DFT results

In experiments on unstrained BaNiF4 (Cmc21), the volume is 14.59 Å³/atom (296 K, diffraction). At the GGA-PBEsol level, BaNiF4 (No. 36) (+1.5% axial strain in the [100] direction) shows an average volume per atom of 14 Å^3/atom.